| Compound | Symmetry | Case | Theory | Result | observed |
|---|---|---|---|---|---|
| TeO2F2 | P21/c | - | r2SCAN+rVV10, at 300 K with vibrations | mean atomic volume at room temperature (r²SCAN, lattice vibrations included) 12.58 Å³/atom | - |
| ZnGa₂ZrN₄ | Pmn2₁ | non-spin-polarized | r2SCAN | calculated Eg 2.6 eV | - |
| NaSrP(110) surface | P4/nmm | - | r2SCAN | ionization energy 3.0 eV | - |
| CaHfGe₂ | P2₁/m | - | r2SCAN | density 7.25 g/cm³; E_compound − E_competing phases 98 meV atom⁻¹; energy of cohesion 4.68 eV per atom; DOS at EF 0.46 per eV per atom | - |
| lithium metasilicate | C2/m | - | GW (G₀W₀@r2SCAN) | calculated Eg 10.6 eV | - |
| AlGe₂N₃ | Pca2₁ | - | r2SCAN | E_f -0.5 eV per atom | - |
| PdIn | Pm-3m | - | r2SCAN | E_f -0.6 eV per atom | formation enthalpy -0.6364 eV/atom (powder, 320 K, liquid-tin solution calorimetry) |
| FeSnSe3 | P21/m | - | r2SCAN+rVV10 | average volume per atom 24 Å³/atom | - |